With DFT-LDA, we obtain for a two-dimensional (2D) nanosheet of Bi2SSe2 (space group #166) (layer number N = 1) a valence band maximum below the vacuum level of 6.2 eV.
Calculations on a (11-20)-oriented surface of WC-type NbN (thickness t = 7.4 Å) with DFT (PBEsol) (remark: doubtful: it includes the strain energy of another functional's geometry) yield a surface energy per unit area of 3.2 J m⁻².
Calculations on Re2Mo2S3Se2Te3 (space group #8) with DFT (PBE) yield a theoretical Eg of 0.0 eV.
With AM05, we obtain for diamond cubic Si an average volume per atom of 20 Å3/atom. Experimentally, Si (Fd-3m) has a volume of 20.02 Å³/atom (diffraction).
Calculations on Cr substituting for Mo (next to 5 S and 1 Se) in W2Mo2S5Se3 (space group #8) (site fraction 1/4) with revTPSS (remark: doubtful: it includes the strain energy of another functional's geometry) yield a substitution energy of 0.9 eV.
With DFT-LDA, we obtain for CsCl-type SrCd an average volume per atom of 29 Å3/atom. Experimentally, it has a volume of 32.07 Å³/atom (diffraction).
With PBEsol0, we obtain for Zn substituting for Al in AlCl3 (space group #12) (25% Zn doping, -1.5% biaxial strain in the (001) plane) (remark: doubtful: the k-mesh, or the interpolation on it, may be too coarse) a theoretical largest spacing between adjacent energy levels near the Fermi level of 6.116 eV and a theoretical gap between the highest occupied and lowest unoccupied levels of 0.000 eV.
With r2SCAN meta-GGA, we obtain for Sc substituting for Ti (site 1 of 2) in Ti4Co4SbAs3 (space group P-43m) (1 in 8) a substitution energy of 0.5 eV.
Calculations on a (110)-oriented surface of CsCl-type LiAg (thickness t = 4.4 Å) with r2SCAN meta-GGA yield a surface energy per unit area of 0.7 J m⁻².
With MACE-MPA-0 (machine-learned potential), we obtain for a (001)-oriented surface of TiCr2Si6 (space group #21) (thickness t = 19.0 Å) a surface energy per unit area of 1.9 J m⁻².
Calculations on Ga15FeSe16 (space group #156) with DFT (PBEsol) yield a largest atomic spin magnetic moment of 2.716 Bohr magnetons.
With r2SCAN+D3(BJ), we obtain for a two-dimensional (2D) nanosheet of CdGeBr6 (space group #146) (3-layer stack) a theoretical lowest direct band-gap energy E_dir of 1.815 eV.
With DFT (PBEsol), we obtain for SnSi3CGe3 (space group Pm) a density of electronic states g(E) within roughly 0.4 eV on either side of the Fermi level of 0.193 states/eV per atom.
Calculations on GeC7 (space group #38) with DFT (PBE) yield an average volume per atom of 7 Å3/atom.
With revPBE, we obtain for a neutral Ag monovacancy (site 6 of 10) in Ag10Cu2Sn3Sb (space group #6) (supercell of 32 atoms) a density of electronic states g(E) within roughly 0.4 eV on either side of the Fermi level of 0.283 states/eV per atom.
With DFT (PBE), we obtain for ordered Mg0.25Zn0.75O (space group #215) a bulk modulus K of 126 GPa.
With DFT (PBEsol), we obtain for a (111)-oriented surface of bcc W (thickness t = 3.6 Å) a density of electronic states g(E) within roughly 0.2 eV on either side of the Fermi level of 1.684 states/eV per atom.
With HSE06@PBE, we obtain for NaLiNb2O6 (space group R3) a theoretical Eg of 5.1 eV.
With DFT-LDA, we obtain for GeSc2SeTe3 (space group #44) a cell length a of 5.647 angstrom, a cell parameter along the b axis of 5.735 angstrom, a length of lattice vector c of 11.10 angstrom, a calculated density of 5.766 g/cc, a mean nearest-neighbour (NN) spacing of 2.728 angstrom and a shortest interatomic distance of 2.568 angstrom.
With SevenNet-0+D3(BJ) (machine-learned potential), we obtain for neutral Y on the Nb site in monoclinic YNbO4 (24-atom cell, chemical potentials of the pure elements) an E_f of 2.8 eV.
Calculations on a (11-20)-oriented surface of TiSiC2 (space group #156) (thickness t = 8.1 Å) with DFT (PBE) (remark: doubtful: it includes the strain energy of another functional's geometry) yield a surface energy per unit area of 1.9 J m⁻².
Calculations on a (100)-oriented surface of ordered Cs0.5Na1.5O (space group #12) (thickness t = 6.7 Å) with DFT-LDA yield an E_vac − E_CBM of 1.1 eV.
Calculations on a neutral N monovacancy (site 1 of 8) in ordered Ge1.5Si1.5N4 (space group #6) (28-atom cell, chemical potentials of the pure elements) with DFT (PBE) (remark: doubtful) yield an E_f of 3.1 eV.
With DFT (PBE), we obtain for ordered Hf0.875Zr0.125C (space group #123) a bulk modulus K of 239 GPa.